Calculated properties

- CrB-type ScSi: PBE0 cell length a 3.986 Å, b lattice parameter 9.866 Å, lattice constant c 3.646 Å; vs measured: a = 3.988, b = 9.882, c = 3.659 Å (powder, experimental cell quoted from ICSD 42946, on the paper's own axes)
- ZrB<sub>12</sub> (Fm-3m, no. 225): DFT-PBE enthalpy of formation -0.22 eV per atom
- chalcopyrite CdSnP2 (I-42d): HSE06, corrected for spin-orbit coupling computed energy band gap 1.16 eV; vs measured: band gap 1.17 eV
- CuHgSe<sub>2</sub>O<sub>6</sub> (P2<sub>1</sub>/c, no. 14): vdW-DF3-opt2 computed direct band gap 0.82 eV
- hexagonal CdS, geometry optimized at the r²SCAN+rVV10 level: mTASK computed energy band gap 3.16 eV; vs measured: band gap 2.5 eV (wurtzite)
- HgTe (F-43m, no. 216): r2SCAN-L enthalpy of formation -0.13 eV per atom; vs measured: formation enthalpy -33.9 kJ/mol (298 K)
- FePS<sub>3</sub> (C2/m, no. 12): vdW-DF2 (remark: in its own antiferromagnetic order) net magnetization 0.00 μB/atom
- Tl<sub>2</sub>TeI<sub>6</sub> (P2<sub>1</sub>/c, no. 14), geometry optimized at the r²SCAN+rVV10 level: r2SCANh computed direct band gap 2.24 eV; vs measured: optical gap 1.47 eV (optical)
- aragonite CaCO<sub>3</sub>, r²SCAN-relaxed geometry: DFT-PBEsol (remark: on the structure from r²SCAN, of the electrons alone, at long wavelengths) optical refractive index 1.71, optical anisotropy Δn 0.175; vs measured: refractive index 1.633 (aragonite, single crystal, at 589 nm, mean of the principal indices), size of the birefringence 0.155 (aragonite, at 589 nm, biaxial, gamma minus alpha)
- θ-Fe<sub>3</sub>C: MS2 net magnetization 1.57 μB/atom; vs measured: saturation moment per atom 1.2 μB (cementite, 291 K, average per Fe atom at 18 C)
- schafarzikite (FeSb<sub>2</sub>O<sub>4</sub>): rev-vdW-DF2 V/N 15.4 Å³ per atom; vs measured: volume 15.60 Å³/atom (diffraction)
- Pb3(B3O7)(NO3) (Pnma): revTPSS cell length a 10.466 Å, b lattice parameter 8.096 Å, lattice constant c 11.123 Å; vs measured: a = 10.348, b = 7.891, c = 11.212 Å (293 K, diffraction, on the paper's own axes)
- cubic diamond (C): PBE0 computed energy band gap 6.08 eV; vs measured: band gap 5.45 eV (diamond, undoped)
- spinel Ga<sub>2</sub>ZnO<sub>4</sub> (Fd-3m, no. 227), r²SCAN-relaxed geometry: evGW0 computed energy band gap 5.30 eV
- Fe<sub>5</sub>Tb<sub>3</sub>O<sub>12</sub> garnet: BLYP elastic stiffness coefficient c<sub>33</sub> 223 GPa, elastic stiffness coefficient c<sub>44</sub> 66.4 GPa, elastic stiffness coefficient c<sub>66</sub> 66.4 GPa
- CsNbB2O6 (Pmn21): SCAN cell length a 7.558 Å, b lattice parameter 3.992 Å, lattice constant c 9.706 Å; vs measured: a = 7.527, b = 3.988, c = 9.717 Å (diffraction, on the paper's own axes)
- berthierite (FeSb2S4) (Pnma): DFT-r2SCAN spin magnetic moment μ<sub>S</sub> on the iron atom 3.38 μ_B
- orthorhombic Ag2SO4 (Fddd): MS2 cell length a 5.484 Å, b lattice parameter 11.198 Å, lattice constant c 12.475 Å; vs measured: a = 5.796, b = 10.224, c = 12.667 Å (diffraction, on the paper's own axes)
- rock-salt AgCl (Fm-3m), on the r2SCAN structure: r2SCANh computed direct band gap 4.39 eV; vs measured: smallest direct gap 5.15 eV
- Pb<sub>3</sub>Sc<sub>5</sub> (P6<sub>3</sub>/mcm, no. 193): r2SCAN+D4 V/N 24.0 Å³ per atom; vs measured: volume 23.90 Å³/atom (diffraction)
- L21 SnTiPd<sub>2</sub>: DFT-HSE06 enthalpy of formation -0.73 eV per atom
- rock-salt RbH: DFT-PBEsol V/N 26.1 Å³ per atom; vs measured: volume 27.35 Å³/atom (298 K, diffraction)
- Y<sub>5</sub>Si<sub>3</sub> (P6<sub>3</sub>/mcm, no. 193): r2SCAN+rVV10 enthalpy of formation -0.80 eV per atom
- Gd(NO3)(OH)2 (P21): DFT-HSE06 computed energy band gap 5.80 eV
- rock-salt MgO: revTPSS elastic stiffness coefficient c<sub>33</sub> 296 GPa, elastic stiffness coefficient c<sub>44</sub> 146 GPa, elastic stiffness coefficient c<sub>66</sub> 146 GPa; vs measured: C44 148 GPa (periclase, single crystal, 298 K)
- hexagonal NbB<sub>2</sub>: DFT-PBEsol enthalpy of formation -0.79 eV per atom; vs measured: formation enthalpy -198 kJ/mol (298 K, calorimetry)
- FeV2O4 (Fd-3m): LAK elastic stiffness coefficient c<sub>33</sub> 287 GPa, elastic stiffness coefficient c<sub>44</sub> 78.9 GPa, elastic stiffness coefficient c<sub>66</sub> 78.9 GPa
- alpha-Sn (Fd-3m, no. 227): DFT-PBEsol (remark: without LO-TO splitting) highest Γ-point phonon frequency 180 cm⁻¹; vs measured: Sn (diamond cubic (alpha-Sn), Fd-3m): highest zone-centre phonon 198 cm⁻¹ (film, 300 K, Raman spectroscopy)
- scheelite-type SrMoO4 (I41/a): DFT-r2SCAN E<sub>coh</sub> 5.90 eV per atom
- cubic CdF<sub>2</sub>: DFT (LDA) high-frequency dielectric constant ε<sub>∞</sub> 2.94; vs measured: electronic permittivity 2.4
- lacunar spinel V<sub>4</sub>GaSe<sub>8</sub> (F-43m, no. 216): r2SCAN+D4 enthalpy of formation -0.93 eV per atom
- CrC<sub>6</sub>O<sub>6</sub> (Pnma, no. 62): SCAN V/N 15.1 Å³ per atom; vs measured: volume 14.88 Å³/atom (11 K, diffraction)